Calculated properties

compound  space group  case  theory  remark  atomic volume [Å^3/atom]  measured
Co3Fe2IrTi6  #107  -  r²SCAN  doubtful  13.6  -
rhombohedral double perovskite Ba2BiO6Sb  -  +0.5% (0001) biaxial strain  PET-MAD-S 1.6 (machine-learned potential)  -  15.8  unstrained Ba2BiO6Sb (R-3): volume 15.66 Å³/atom (diffraction)